Calculated properties

Sc8BiSbTe6 in #42 / HSE06 / calculated band gap 0.00 eV
Sc4FeAl3 in P4/mmm / HSE06 / calculated band gap 0.00 eV
(100) MgAgCu2 surface in #139, thickness t = 7.7 Å / HSE06 / calculated band gap 0.00 eV
(100) Zr2InAl surface in #119, thickness t = 8.3 Å / LDA / calculated band gap 0.00 eV
W2Se3Te in #6, isolated sheet, 1L / HSE06+D3(BJ) (remark: doubtful) / calculated band gap 0.41 eV
(11-20) HfTi3C2As2 surface in #156, thickness t = 6.4 Å / PBEsol / calculated band gap 0.00 eV
CaIrPtSi2 in P4/nmm, (100) surface, 4.1 Å film / HSE06 / calculated band gap 0.00 eV
(11-20) In2Ga3AsSb4 surface in #160, thickness t = 8.8 Å / r²SCAN+D3(BJ) / calculated band gap 0.98 eV
Sn5S2Se8 in #12 / HSE06+D3 / calculated band gap 1.54 eV; vs lab value: SnS0.4Se1.6 (alloy, P-3m1): optical gap = 1.41 eV (300 K, piezoreflectance)
Mg3Hg2Se5 in #119 / HISS / calculated band gap 1.75 eV
Nb2CoSi2 in #12 / HSE12s / calculated band gap 0.00 eV
(11-20) Ru5Co2 surface in #166, thickness t = 4.0 Å / PBEsol / calculated band gap 0.00 eV
(100) BaMgAl2Si surface in #44, thickness t = 9.0 Å / HISS / calculated band gap 0.00 eV
Ca4Zn4AsP3H4 in #8 / GW (G0W0 from PBEsol) / calculated band gap 1.66 eV
Cr3GaC in #63 / PBEsol+DMFT / calculated band gap 0.00 eV
(110) TiAu3Zn2 surface in #123, thickness t = 6.5 Å / r²SCAN / calculated band gap 0.00 eV
(110) Cd3HgSe4 surface in #26, thickness t = 11.3 Å / vdW-DF-cx / calculated band gap 1.03 eV
(100) FeCoGa surface in #107, thickness t = 4.3 Å / HSE06 / calculated band gap 0.00 eV
(001) CaLaSi2 surface in #63, thickness t = 6.6 Å / r²SCAN / calculated band gap 0.00 eV
Ti4SnC2Se in #187 / HSE06 / calculated band gap 0.00 eV
AgCuAuI4 in #5 / HSE06 / calculated band gap 0.00 eV
TaW2SnS8 in #8 / mBEEF / calculated band gap 0.00 eV
Cu2HfSe3 in P21/m / HSE06 / calculated band gap 1.28 eV
(10-11) Mg3Zr2 surface in #166, thickness t = 11.0 Å / PBEsol / calculated band gap 0.00 eV
TaSn in P213, (001) surface, 5.4 Å film / HSE03 / calculated band gap 0.00 eV
(110) TaAuAg surface in #129, thickness t = 4.0 Å / PBEsol / calculated band gap 0.00 eV
(100) Sr4PbSe5 surface in #87, thickness t = 9.8 Å / HISS+SOC / calculated band gap 2.23 eV
CoPTe in #29 / GW (G0W0 from r²SCAN) / calculated band gap 1.14 eV
YInAl2 in #123 / HSEsol / calculated band gap 0.00 eV
(100) YCo2Ga2 surface in #129, thickness t = 6.0 Å / PBEsol / calculated band gap 0.00 eV
NaAgF2 in #12 / HSEsol / calculated band gap 3.60 eV
Sr2YS3 in P-3m1 / HISS / calculated band gap 0.00 eV